DFT results

Within r2SCAN+D3(BJ), ZrTiSe4 (P2/m) (-2.4% biaxial strain in the (100) plane) is found to have an E_strain of 12.67 meV/atom and a mean in-plane stress (negative in compression) of -3.491 GPa.
Within DFT-PBE, trigonal Ga2In3BN6 (P3m1, No. 156) is found to have a mean atomic volume of 13.0 Å³ per atom.
Within PBE+U, tetragonal ordered Ti0.5Zr0.5O2 (P-4m2, No. 115) is found to have a calculated min. direct gap of 2.618 eV. In the lab, Ti0.5Zr0.5O2 (alloy, Pbcn) shows a band gap of 3.65 eV (diffuse reflectance at room temperature).
Within DFT-PBE, orthorhombic Hf2CN (Pmmn, No. 59) (-2.4% biaxial strain in the (100) plane) is found to have a longest center-to-vertex distance in the N coordination polyhedron of 2.326 Å and an out-of-plane strain ε_⊥ for the (100) orientation of 1.328 %.
Within DFT-PBE, rhombohedral B6P (R-3m, No. 166) (at 6 GPa) is found to have a ΔV/V of -2.835 %.
hexagonal MoSSe (P-6m2, No. 187) (+2% biaxial strain in the (0001) plane) was studied in GFN1-xTB (tight binding) (remark: doubtful: it relaxed to a cell whose proportions differ from the given one's by over 8%), where its calculated min. direct gap equals 0.407 eV.
Within DFT (LDA), α-Ge is found to have a bulk modulus K of 73 GPa. Experimentally, it has a bulk modulus of 77 GPa (diamond cubic).
Within PET-OMat-S (machine-learned potential), cubic BiCuCe (F-43m, No. 216) (remark: without LO-TO splitting) is found to have a top zone-centre optical mode of 144 cm^-1.
rhombohedral BiSbSe2Te (R3m, No. 160) (+1% uniaxial strain along [1-100]) was studied in PET-OMAD-S+D3(BJ) (machine-learned potential), where its mean atomic volume equals 27.2 Å³ per atom.
Within DFT (r2SCAN), hexagonal VMn3RbO9 (P-6c2, No. 188) is found to have a maximum atom-resolved spin moment of 2.840 μB.
rock-salt HfN was studied in SevenNet-l3i5 (machine-learned potential), where its formation energy per atom equals -1.79 eV atom⁻¹. Measurements on HfN (Fm-3m) find a formation enthalpy of -369.2 kJ/mol (298.15 K).
rhombohedral Ge7C5 (R3, No. 146) was studied in MS2, where its electron band mass equals 0.33 m0.
rhombohedral HfFe2CaO6 (R32, No. 155) was studied in DFT-PBE, where its magnetic moment equals 0.59 Bohr magnetons per atom.
monoclinic Hg5CdS6 (C2, No. 5) was studied in r2SCAN+D4, where its calculated min. direct gap equals 1.580 eV.
orthorhombic SnMo3S4Se4 (Pmm2, No. 25) (-1.5% biaxial strain in the (010) plane) was studied in GFN1-xTB (tight binding) (remark: doubtful: it relaxed to a cell whose proportions differ from the given one's by over 8%), where its N(E) within ~0.4 eV of E_F equals 0.280 states/eV per atom, its E_strain equals 4.384 meV/atom and its mean in-plane stress (negative in compression) equals -2.481 GPa.
A two-dimensional structure of CoCl2 (-1.5% uniaxial strain along a shortest lattice vector) was studied in PW91, where its electron affinity χ equals 6.06 eV.
In2SeS (P-6m2) (-0.5% uniaxial strain along [11-20]) was studied in hybrid DFT (HSE06), where its calculated min. direct gap equals 1.159 eV.
Within DFT (LDA), rock-salt CeSb (+1% biaxial strain in the (001) plane) (remark: doubtful) is found to have a N(E) within ~0.2 eV of E_F of 2.397 states/eV per atom and a spin polarisation near the Fermi level of 88.73 %.
hexagonal CoTi (P-6m2, No. 187) was studied in DFT-PBEsol, where its N(E) within ~0.2 eV of E_F equals 1.388 states/eV per atom and its mean Fermi velocity ⟨v_F⟩ equals 2.203 10⁵ m/s.
Within optB88-vdW, wurtzite HgS is found to have a lowest optical phonon frequency at Γ (imaginary shown as negative) of 13.83 cm^-1.
CsPbBr2I (P4/mmm) (+1.6% biaxial strain in the (100) plane) was studied in PBE+D3, where its E_strain equals 3.541 meV/atom and its mean in-plane stress (negative in compression) equals 0.749 GPa.
Within DFT (LDA), orthorhombic Ti2ZrPb3O9 (Cmmm, No. 65) is found to have a mean atomic volume of 12.6 Å³ per atom.
Within PET-MAD-S 1.6 (machine-learned potential), tetragonal ordered PbS0.2Te0.8 (I4/mmm, No. 139) is found to have a lowest optical phonon frequency at Γ (imaginary shown as negative) of -103.6 cm^-1.
Within DFT-PBE, rhombohedral GaIn3NAs3 (R3m, No. 160) is found to have a N(E) within ~0.2 eV of E_F of 0.139 states/eV per atom.
Within vdW-DF-cx, rhombohedral GaTlZnO4 (R3m, No. 160) (-2% uniaxial strain along [11-20]) is found to have an electron band mass of 0.11 m0.
cubic CdIr3N (Pm-3m, No. 221) was studied in DFT-PBE, where its formation energy per atom equals 0.55 eV atom⁻¹.
Within DFT-PBEsol, GaAlAsP (Cm) is found to have a mean atomic volume of 21.5 Å³ per atom.
monoclinic NiPtMnFe (P2/m, No. 10) was studied in SevenNet-0 (machine-learned potential) (remark: not the ground state), where its bulk modulus K equals 187 GPa.
Within DFT-PBE, trigonal Sn3Cu2Ni6Pd (P-3m1, No. 164) is found to have a mean atomic volume of 13.7 Å³ per atom.
Within DFT-PBEsol, MgCd5Te6 (P3m1) (remark: without LO-TO splitting) is found to have a top zone-centre optical mode of 260 cm^-1.
rhombohedral In3AlGa4P8 (R3m, No. 160) was studied in DFT (LDA), where its single-crystal elastic constant C33 equals 161.8 GPa, its single-crystal elastic constant C44 equals 38.99 GPa, its polycrystalline Poisson's ratio ν (Hill average) equals 0.271, its empirical-model Hv equals 6.629 GPa, its longitudinal sound speed in the polycrystalline material equals 5.680 km s⁻¹ and its transverse elastic wave velocity in the polycrystal equals 3.184 km s⁻¹.
Within DFT-PBE, cubic TlO4Cl (F-43m, No. 216) (+2.25% biaxial strain in the (110) plane) is found to have a mean atomic volume of 20.1 Å³ per atom. Experimentally, unstrained TlO4Cl (F-43m) has a volume of 18.36 Å³/atom (diffraction).